Simulation summary

BaMgB2O5 in C2
functional: HSE06
computed largest spacing between adjacent energy levels near the Fermi level: 6.172 eV
computed E_LUMO − E_HOMO: 6.172 eV

Mg4Zn3O7 in R-3m
functional: HSEsol
computed largest spacing between adjacent energy levels near the Fermi level: 3.683 eV
computed E_LUMO − E_HOMO: 3.683 eV

orthorhombic KLaO6Ti2 in Amm2
functional: evGW@r2SCAN
computed largest spacing between adjacent energy levels near the Fermi level: 3.904 eV
computed E_LUMO − E_HOMO: 3.904 eV

monoclinic Al2Ga3InSb6 in C2, neutral Sb antisite on the Ga site (site 1 of 3), 36-site supercell
functional: r2SCANh
computed largest spacing between adjacent energy levels near the Fermi level: 0.235 eV
computed E_LUMO − E_HOMO: 0.235 eV

Mg2GeO4 in Imma
functional: HSE06
computed largest spacing between adjacent energy levels near the Fermi level: 4.979 eV
computed E_LUMO − E_HOMO: 4.979 eV
experiment: Mg2GeO4 (spinel, Fd-3m): optical gap = 5.1 eV (film, spectroscopic ellipsometry)

orthorhombic NiO6V2 in Amm2
functional: CAM-B3LYP
computed largest spacing between adjacent energy levels near the Fermi level: 6.312 eV
computed E_LUMO − E_HOMO: 6.312 eV
maximum site-projected spin moment: 1.737 μB

3R-AlCuO2, In atom occupying a Cu lattice site, 1 out of 7
functional: PBEsol
computed largest spacing between adjacent energy levels near the Fermi level: 0.865 eV
computed E_LUMO − E_HOMO: 0.865 eV

tetragonal O3PbTi in P4mm, P atom occupying a Ti lattice site, 1 out of 8
functional: HSE06
computed largest spacing between adjacent energy levels near the Fermi level: 2.521 eV
computed E_LUMO − E_HOMO: 0.000 eV
total spin magnetic moment of the cell: 1 μB
maximum site-projected spin moment: 0.154 μB

tetragonal O3SrTi, Re atom occupying a Sr lattice site, 1 out of 8
functional: PBEsol
remark: doubtful: the moment doesn't fit the electron count, so bands are partly filled on this k-mesh
computed largest spacing between adjacent energy levels near the Fermi level: 1.114 eV
computed E_LUMO − E_HOMO: 0.000 eV
experiment: undoped O3SrTi (perovskite, I4/mcm): band gap = 3.26 eV (single crystal, 3 K, optical absorption)

akimotoite (MgO3Si), Mo atom occupying a Mg lattice site, 1 out of 8
functional: WC
computed largest spacing between adjacent energy levels near the Fermi level: 3.614 eV
computed E_LUMO − E_HOMO: 0.000 eV
experiment: undoped MgO3Si (enstatite, Pbca): band gap = 8.8 eV (300 K, normal-incidence specular reflectance)

Si5Ge4Sn in Cm
functional: MS2
computed largest spacing between adjacent energy levels near the Fermi level: 0.541 eV
computed E_LUMO − E_HOMO: 0.541 eV

trigonal CdMgO6Zn4 in P3, neutral O vacancy defect (next to 1 Cd, 1 Mg and 2 Zn), 36-site supercell
functional: GW (G₀W₀@r2SCAN)
computed largest spacing between adjacent energy levels near the Fermi level: 2.952 eV
computed E_LUMO − E_HOMO: 2.952 eV